Computed values

PBEsol predicts that YInS2 (space group No. 166) has a mh* (harmonic average over directions) of 0.271 mₑ, a G_Hill of 27.48 GPa, a Young's modulus (Voigt–Reuss–Hill average) of 69.25 GPa, a c11 of 85.94 GPa and a c12 of 23.12 GPa.

PBEsol predicts that LaCuSi (space group I-4m2) has a mean atomic volume of 20.7 Å^3/atom. In the lab, LaCuSi (P63/mmc) shows a volume of 21.41 Å³/atom (diffraction).

MN15-L predicts that MgHfN2 (space group No. 141) has a calculated smallest valence-to-conduction band gap at the same k-point of 1.291 eV.

HSE06 gives TiCu2Ir (space group No. 99) (at the lattice parameters of TiCu2Al) a D(E) averaged from about 0.2 eV below to about 0.2 eV above EF of 0.488 states/eV per atom and a ⟨vF⟩ of 4.261 10⁵ m/s.

PBEsol predicts that vanadium aluminum carbide (V2AlC) (space group No. 160) has an incompressibility of 183 GPa. In the lab, V2AlC (MAX 211) shows a bulk modulus of 201 GPa (anvil cell compression).

PBEsol gives Al4N2AsSb (space group No. 25) a lowest optical-branch frequency at the BZ center (negative for an imaginary mode) of 58.57 cm^-1.

r2SCAN predicts that GeTiO4 (space group Cc) (-1% biaxial strain in the (100) plane) (remark: without LO-TO splitting) has a highest-frequency Γ mode without LO–TO splitting of 1023 cm^-1.

PBEsol predicts that Li3Lu2ScS6 (space group No. 162) has a c13 of 11.76 GPa, a c33 of 101.4 GPa, a c44 of 21.87 GPa, a VRH Poisson's ratio of 0.229, a longitudinal sound velocity vl (polycrystalline) of 4.660 km s⁻¹ and an isotropic aggregate VS of 2.764 km s⁻¹.

r2SCAN gives CaScLi2Ga2 (space group No. 164) (remark: without LO-TO splitting) a highest-frequency Γ mode without LO–TO splitting of 408 cm^-1.

HSE06 predicts that aluminum niobate (AlNbO4) (space group No. 119) (+1% (001) biaxial strain) has a calculated E_gap of 3.05 eV.

LDA predicts that AlBN2 (space group No. 160) (uniaxial [0001] strain of +0.8%) has a mean atomic volume of 8.1 Å^3/atom.

MACE-MPA-0+D3(BJ) (machine-learned potential) predicts that Cd4HgSe5 (space group No. 160) has an incompressibility of 44 GPa.

PBEsol gives Li2AgAsS4 (space group No. 121) (+3% (100) biaxial strain) (remark: without LO-TO splitting) a highest-frequency Γ mode without LO–TO splitting of 384 cm^-1.

PBEsol gives Nb2AlN (space group R-3m) a D(E) averaged from about 0.2 eV below to about 0.2 eV above EF of 0.734 states/eV per atom, a ⟨vF⟩ of 2.588 10⁵ m/s, a G_Hill of 32.40 GPa, a Young's modulus (Voigt–Reuss–Hill average) of 91.70 GPa, a c11 of 229.6 GPa and a c12 of 117.4 GPa.

r2SCAN+D3(BJ) gives Sc2AlGaN4 (space group No. 160) a static k value of 39.1.

PBEsol predicts that La4O (space group No. 221) (remark: doubtful) has a D(E) averaged from about 0.2 eV below to about 0.2 eV above EF of 1.177 states/eV per atom.